crystal  symmetry  case  functional  remark  result  experimental value
Cs2NpO4 (dicesium neptunate)  I4/mmm  -  r²SCAN+U  -  net moment 0.00 μB/atom  -
Nd2Zr3O9  P-1  -  DFT-HSE06  4f levels left out  computed band gap 5.21 eV  -
Al2 Cu1 Na1 Te4  C2/m  -  r²SCAN+rVV10  -  volume 30.0 Å³/atom  -
SrSi2 (strontium disilicide)  P4_2/mmc  -  DFT-r2SCAN  -  volume 23.0 Å³/atom  SrSi2 (P4332): volume 23.26 Å³/atom (diffraction)
Nb2 Ti1  P-3m1  ISPIN = 1  r²SCAN+rVV10  -  energy of formation 0.04 eV/atom  -
Ac1 Cr1 O4  P2_1/c  -  r²SCAN+U  -  shear modulus 42 GPa; Young's modulus 110 GPa  -
Ba1 Cu1 O3 Sr1  Imm2  -  r²SCAN+U  -  bulk modulus 98 GPa  -
(001) tetragonal tungstia surface  P4/ncc  -  r²SCAN+U  -  surface energy 0.39 J/m2  -
Mn4 Sb1 Te4  I-4  wavelength: 633, thickness: 10  DFT-r2SCAN  -  least plasma energy over polarisations 1.56 eV; ratio of the second-greatest to the greatest of the three principal plasma energies 1; reflectance at 633 nm 14 %; plasmonic quality −ε1/ε2 at 633 nm 0.00; lightness L* 42; redness a* 6  -
PdPtTe2  P-3m1  -  DFT-r2SCAN  -  shear modulus 17 GPa; Young's modulus 48 GPa  -
ordered K0.5Na0.5TaSi2O7  Pc  -  DFT-r2SCAN  -  net moment 0.00 μB/atom  -
Cs3Ag  Cmcm  -  DFT-r2SCAN  the magnetic order is undecided  net moment 0.05 μB/atom  -
Cd2Te3I2Br2  P-3m1  -  r²SCAN+D4  -  shear modulus 10 GPa; Young's modulus 24 GPa  -
Al2 Ga1 Zn2  I4/mmm  -  isotropic Eliashberg theory in PBEsol  -  superconducting temperature by isotropic Eliashberg theory 2.2 K  -
Cu1 K2 S2 Se2 V1  Fdd2  temperature: 300  DFT-r2SCAN  -  share of the heat-carrying phonons' scattering that is by four-phonon collisions at 300 K by the Boltzmann equation in r2SCAN 20.0 %; free path beyond which half of the heat is carried at 300 K by the Boltzmann equation in r2SCAN 6.0 nm  -
KMgPO4 (magnesium potassium phosphate)  Pna2_1  -  DFT-r2SCAN  -  net moment 0.00 μB/atom  -